Task: estimate the EV93 result for AuPbAsO₄ (P1̄).
Answer: ε_∞ (isotropic average) 4.463 and orientationally averaged refractive index in the long-wavelength limit 2.112

Task: estimate the DFT-PBEsol result for Cu₄AgIn (Cmmm).
Answer: ΔH_f 0.0 eV atom⁻¹

Task: estimate the DFT (r2SCAN) result for tetragonal scheelite LuNbO₄ ((001)-plane biaxial strain: +1%, cell clamped out of plane) (remark: without LO-TO splitting).
Answer: highest optical phonon frequency at Γ 790 cm-1

Q: What does PET-OMAD-S (machine-learned potential) give for MgScNO (P4/mmm) (at 10 GPa)?
A: The V/N is 10 Å³ per atom.

Task: estimate the GFN1-xTB (tight binding) result for ordered AlP₀.₇₅As₀.₂₅ (Pmm2).
Answer: Hill-averaged shear modulus G_H 35.88 GPa, aggregate Young's modulus Y (VRH) 91.89 GPa, Poisson's ratio ν_H in the Hill approximation 0.280, empirical Vickers hardness estimate 5.419 GPa, aggregate compressional wave velocity V_P 6.636 km/s and transverse sound velocity v_t of the polycrystalline aggregate 3.666 km/s

Task: estimate the DFT (r2SCAN) result for TaWSiC₃ (P3m1).
Answer: lowest Γ-point phonon frequency excluding acoustic modes (imaginary reported as negative) 79.25 cm-1

In the lab, Pd3Pb (Pm-3m) shows a volume of 16.16 Å³/atom (diffraction).
Task: estimate the DFT (LDA) result for L12 Pd₃Pb.
Answer: V/N 16 Å³ per atom

Q: What does PBEsol+DMFT give for HfCoNiSi₂ (I4̄m2)?
A: The largest screened d-shell local moment in the paramagnetic phase is 0.347 μ_B, the largest instantaneous d-shell magnetic moment is 1.367 μ_B and the mass enhancement factor is 1.427.

Q: What does DFT (r2SCAN) give for Ba₄Bi₃SbO₁₀ (P1)?
A: The static dielectric constant ε_0 is 26.

Q: What does WC give for ordered SrGa₁.₅Al₂.₅ (P4̄m2)?
A: The V/N is 21 Å³ per atom.

Q: What does Stillinger-Weber (force field) give for Cd2Zn4Se3Te3 (P3m1)?
A: The V/N is 27 Å³ per atom.

Q: What does DFT-PBEsol give for IrSi₂ (Pnnm) (remark: without LO-TO splitting)?
A: The highest optical phonon frequency at Γ is 468 cm-1.

Task: estimate the PET-OMat-S (machine-learned potential) result for Au₄Al₃ (I4/mmm).
Answer: Hill-averaged shear modulus G_H 26.58 GPa, aggregate Young's modulus Y (VRH) 73.76 GPa and Poisson's ratio ν_H in the Hill approximation 0.388

Q: What does HSE03 give for MnFe2Si3 (Cmmm) (on the lattice of MnFe2Ge3)?
A: The calculated VBM–CBM gap is 0.0 eV.

Q: What does rev-vdW-DF2 give for Ba₄Tl₃InP₄ (Cm)?
A: The calculated VBM–CBM gap is 0.9 eV.

As measured, HgTe (zinc blende, F-43m) has a highest zone-centre phonon of 116 cm⁻¹ (film, 1.5 K, resonant Raman scattering).
Task: estimate the DFT (r2SCAN) result for HgTe (F4̄3m) (under uniaxial strain of +1% in the [111] direction) (remark: without LO-TO splitting).
Answer: highest optical phonon frequency at Γ 100 cm-1

Task: estimate the MACE-MPA-0 (machine-learned potential) result for CoNiGe4 (R-3m) (remark: without LO-TO splitting).
Answer: highest optical phonon frequency at Γ 212 cm-1

Task: estimate the hybrid DFT (HSE06) result for Ga₄PAsSb₂ (Amm2).
Answer: direction-averaged hole mass m_h (harmonic mean) 0.118 m_0

Task: estimate the DFT-PBEsol result for AgCu₂Sn₂ (P6̄m2).
Answer: V/N 19 Å³ per atom

Q: What does SG4 give for Ga₃AlPN₃ (Pm) (under uniaxial strain of +1.6% in the [100] direction) (remark: without LO-TO splitting)?
A: The highest optical phonon frequency at Γ is 609 cm-1.

Task: estimate the mBEEF result for HgCd₄Se₂Te₃ (R3m).
Answer: direction-averaged hole mass m_h (harmonic mean) 0.136 m_0

Q: What does SCAN+rVV10 give for NbNi6Ge (P-6m2) (remark: doubtful: it includes the strain energy of another functional's geometry)?
A: The ΔH_f is -0.2 eV atom⁻¹.

Task: estimate the Stillinger-Weber (force field) result for ordered Cd₀.₆Zn₀.₄Te (R3m).
Answer: elastic stiffness constant C44 16.88 GPa, Poisson's ratio ν_H in the Hill approximation 0.313, aggregate compressional wave velocity V_P 3.580 km/s, transverse sound velocity v_t of the polycrystalline aggregate 1.869 km/s and θ_D from elastic constants 197.0 K

Q: What does rSCAN give for InAl₄AsSb₄ (R3m) (under uniaxial strain of +0.75% in the [112̄0] direction)?
A: The calculated VBM–CBM gap is 0.2 eV.